| Formula | Symmetry | Method | ΔH_f [eV/atom] | expt. |
|---|---|---|---|---|
| La5DyAl2 | Amm2, no. 38 | GGA-PBEsol | -0.20 | - |
| Cs2BiReO6 | R3m, no. 160 | r²SCAN | -1.72 | - |
| K2LiCaAu | P4/nmm, no. 129 | r²SCAN | -0.35 | - |
| Re2C | P63/mmc | r²SCAN | -0.09 | - |
| Ag2SnTeI2 | R3m | r²SCAN | -0.27 | - |
| lutetium phosphate (LuPO4) | P6222, no. 180 | r²SCAN | -3.19 | LuPO4 (I41/amd): formation enthalpy -1956 kJ/mol, or -3.378 eV/atom (powder, 298.15 K, oxide-melt solution calorimetry) |
| ordered Hg0.5Cd0.5Se | P3m1, no. 156 | r²SCAN | -0.50 | - |
| Lu6WO12 | R-3 | r²SCAN | -3.60 | - |